Calculated properties

HSE03 gives a 2D form of PdTe4V (space group Cm) (1L) a maximum atom-resolved spin moment of 1.637 μB.
r2SCAN+rVV10 predicts that the (110) surface of CrCs2F6Na (space group Fm-3m) (12.2 Å thick) has a maximum atom-resolved spin moment of 2.551 μB.
DFT-HSE06 predicts that F2NiPt (space group R-3m) has a maximum atom-resolved spin moment of 1.758 μB.
DFT-HSE06 predicts that LaCo2AsN (space group Cmcm) has a maximum atom-resolved spin moment of 1.860 μB.
MN12-SX predicts that Cr7Se8 (space group C2/m) has a maximum atom-resolved spin moment of 3.741 μB.
DFT (LDA) predicts that Mg2MnO6Pb (space group R3) has a maximum atom-resolved spin moment of 2.900 μB.
DFT-HSE06 predicts that perovskite FeO3Sr has a maximum atom-resolved spin moment of 3.641 μB. Experimentally, it has an ordered moment of 2.96 μB (cubic perovskite, single crystal, for Fe, 2 K, single-crystal neutron diffraction).
HSEsol predicts that the (010) surface of Mg5VO6 (space group C2/m) (13.4 Å film) has a maximum atom-resolved spin moment of 2.624 μB.
HISS gives the (11-20) surface of CrN4Ti2Zr (space group R3m) (6.1 Å thick) (remark: doubtful: the result may have an error that comes from the set-up or the analysis) a maximum atom-resolved spin moment of 2.848 μB.
GAM predicts that a neutral Ba-site vacancy in BaCF2MnO3 (space group P63/m) (supercell size: 48 atoms) (remark: doubtful: the cell's symmetry or starting geometry may have kept it from a lower structure) has a maximum atom-resolved spin moment of 4.339 μB.
DFT-r2SCAN predicts that the (0001) surface of AmCl3 (space group P63/m) (8.2 Å film) has a maximum atom-resolved spin moment of 6.109 μB.
DFT-PBEsol predicts that the (100) surface of Ba2NiB2O6 (space group C2/m) (12.3 Å film) has a maximum atom-resolved spin moment of 1.587 μB.
optB88-vdW gives K2Li2O4Rh (space group C2/m) a maximum atom-resolved spin moment of 0.573 μB.
HSE12 gives EuKS4Si (space group P21/m) a maximum atom-resolved spin moment of 6.143 μB.
DFT-r2SCAN gives the (110) surface of In4IrSc5 (space group P4/mmm) (8.9 Å thick) (remark: doubtful: a missing or small moment may come from starting with too little spin, or none) a maximum atom-resolved spin moment of 0.422 μB.
DFT (LDA) predicts that F6FeY (space group C2/m) has a maximum atom-resolved spin moment of 4.285 μB.
DFT-r2SCAN predicts that a film with its surfaces parallel to the (11-20) planes of Cl6CsRe (around 14 Å in thickness, indices relative to the ordered structure's axes, outermost Cl exchanged for I) has a maximum atom-resolved spin moment of 1.450 μB.
DFT-HSE06 gives CrCu2Se4Si (space group Fmm2) a maximum atom-resolved spin moment of 3.705 μB.
r2SCAN+rVV10 predicts that Ca4Ni4OF23 (space group P1) has a maximum atom-resolved spin moment of 0.845 μB.
DFT-HSE06 gives a film with its surfaces parallel to the (010) planes of Cs4O4Ru (thickness t ≈ 13 Å (ordered-cell indices)) a maximum atom-resolved spin moment of 1.148 μB.
TASK predicts that Ba2LaO6Ru (space group P-1) (remark: not the ground state) has a maximum atom-resolved spin moment of 2.186 μB. Experimentally, it has an ordered moment of 1.96 μB (powder, for Ru, neutron diffraction).
r2SCAN50 predicts that Cr substituting for Ge in Ge (space group P-3m1) (1 in 36) has a maximum atom-resolved spin moment of 3.744 μB.
HISS gives the (11-20) surface of AgMnSe2 (space group R3m) (3.7 Å thick) (remark: not the ground state) a maximum atom-resolved spin moment of 4.114 μB.
DFT-HSE06 predicts that the (100) surface of CuTa2O6 (space group Imm2) (11.3 Å film) has a maximum atom-resolved spin moment of 0.734 μB.
LDA+U predicts that Cl8Mn3Na2 (space group R-3m) has a maximum atom-resolved spin moment of 4.573 μB.
DFT-r2SCAN predicts that the (001) surface of NiO6V2 (space group C2/c) (8.0 Å thick) has a maximum atom-resolved spin moment of 1.650 μB.
DFT-r2SCAN gives BaLa2O6Ru (space group R-3) a maximum atom-resolved spin moment of 1.357 μB.
DFT-PBEsol predicts that the (100) surface of Cs2F4V (space group I4/mmm) (10.6 Å thick) (remark: not the ground state) has a maximum atom-resolved spin moment of 2.331 μB.
mBEEF predicts that Br6K2Os (space group C2/m) has a maximum atom-resolved spin moment of 1.570 μB.
DFT-HSE06 gives the (11-20) surface of CuF6LiNa (space group P312) (5.0 Å thick) a maximum atom-resolved spin moment of 0.562 μB.
r2SCAN+rVV10 predicts that Ca2IrNiO6 (space group C2/m) has a maximum atom-resolved spin moment of 1.774 μB.
r2SCAN+rVV10 gives a substitutional Cr impurity at the vanadium site in CsCl-type RuV (1/16 substitution) a maximum atom-resolved spin moment of 3.111 μB.